PET-OMAD-S (machine-learned potential) run on hexagonal GaZnY in P-6m2 (remark: without LO-TO splitting) finished: ω_max(Γ) = 223 cm⁻¹
PBEsol run on ZrSiO4 in R-3m finished: ΔEf = -2.5 eV atom⁻¹; vs experiment: ZrSiO4 (phase not stated): formation enthalpy = -3.4961 eV/atom (single crystal, 298.15 K, derived from oxide decomposition equilibrium)
r2SCAN run on HfCr2N in Cmmm (remark: doubtful) finished: length of lattice vector a = 4.360 Å
MACE-MPA-0 (machine-learned potential) run on cubic wolfram in Pm-3n finished: bulk modulus K = 292 GPa; vs experiment: W (bcc, Im-3m): bulk modulus = 323 GPa
PBEsol run on hexagonal zirconium monophosphide in P6_3/mmc finished: density of states N(E) averaged over approximately EF ± 0.2 eV = 0.562 states/eV per atom, average band velocity magnitude at EF = 4.438 10⁵ m/s
PET-OMAD-S (machine-learned potential) run on Cs2Cu2ZrTe4 in P1 finished: bulk modulus K = 15 GPa
PET-OMat-S (machine-learned potential) run on tetragonal ordered Hf1.5Ti1.5Ni2Zn in I4mm, I4mm ordered phase, 78% dissimilar pairs finished: energy relative to the I4/mmm ordering with 100% unlike pairs = 2.398 meV/atom
PET-OMAD-S (machine-learned potential) run on tetragonal GaCuPdPt in P4mm finished: Hill shear modulus = 56.96 GPa, E_Hill = 154.1 GPa, elastic stiffness c11 = 254.7 GPa, elastic stiffness c12 = 125.1 GPa, elastic stiffness c13 = 153.8 GPa, elastic stiffness c33 = 197.2 GPa
TPSS run on hexagonal Nb3Ta4 in P6/mmm finished: density of states N(E) averaged over approximately EF ± 0.2 eV = 0.982 states/eV per atom
r2SCAN run on Au7Al3 in C2/m finished: density of states N(E) averaged over approximately EF ± 0.2 eV = 0.225 states/eV per atom
LAK run on monoclinic sodium hydroselenide in P2_1/m finished: calculated Eg^dir = 3.401 eV
PBEsol run on PtZn2Ge in P63/mmc, +1.5% biaxial strain in the (0001) plane finished: density of states N(E) averaged over approximately EF ± 0.2 eV = 0.163 states/eV per atom, energy difference ΔE with respect to the unstrained lattice = 6.877 meV/atom, mean in-plane stress (negative in compression) = 4.638 GPa
rev-vdW-DF2 run on trigonal TiZr2Se3Te3 in P3m1, under 3 GPa finished: density of states N(E) averaged over approximately EF ± 0.2 eV = 0.339 states/eV per atom
PBEsol run on In5BAs6 in Pm, +2% biaxial strain in the (001) plane finished: reflectivity at 589 nm = 40.59 %, index of refraction at 589 nm = 3.937, imaginary part of the refractive index at 589 nm = 1.461, index of refraction at 193 nm = 0.974, imaginary part of the refractive index at 193 nm = 2.316
rev-vdW-DF2 run on trigonal Sn2MoS2Se4 in P3m1 finished: ΔEf = -0.4 eV atom⁻¹
GFN1-xTB (tight binding) run on hexagonal TaMo2TiS8 in P-6m2, uniaxial strain ε = +1.6% along [1-100] (remark: doubtful: it relaxed to a cell whose proportions differ from the given one's by over 8%) finished: cell volume per atom = 18 Å^3/atom
SCAN run on cubic InAuPdZr in F-43m finished: density of states N(E) averaged over approximately EF ± 0.2 eV = 0.407 states/eV per atom, average band velocity magnitude at EF = 6.424 10⁵ m/s
TPSS run on monoclinic SiAsS3 in C2/m finished: directional harmonic mean hole mass ⟨1/mh*⟩⁻¹ = 1.137 mₑ, median of the energy distribution of optical transitions = 4.286 eV
r2SCAN run on CrSn in P213, on the lattice of CrGe finished: net magnetic moment μ = 0.9 Bohr magnetons per atom
r2SCAN run on tetragonal ordered Sr0.5Ca0.5HfO3 in P4/mmm finished: theoretical density = 7.062 g/cm3, average nearest-neighbour interatomic distance = 2.207 Å, length of lattice vector a = 4.087 Å, lattice parameter c = 8.173 Å, average distance from the Ca site to its 12 nearest neighbors = 2.875 Å
HSE06+D3 run on monoclinic C5H8S3 in C2/c finished: calculated band-gap energy = 3.4 eV
r²SCAN+rVV10 run on rhombohedral H4SnNCl3 in R3 finished: length of lattice vector a = 7.287 Å, lattice parameter c = 11.25 Å, theoretical density = 2.341 g/cm3, average nearest-neighbour interatomic distance = 1.606 Å
PBEsol run on rock-salt gallium monotelluride in Fm-3m finished: cell volume per atom = 24 Å^3/atom; vs experiment: GaTe (C2/m): volume = 29.94 Å³/atom (diffraction)
LDA run on rhombohedral CB4Cl6O in R3m, +3% shear deformation between [11-20] and [0001] (remark: doubtful: the result may have an error that comes from the set-up or the analysis) finished: CBM effective mass = 1.91 mₑ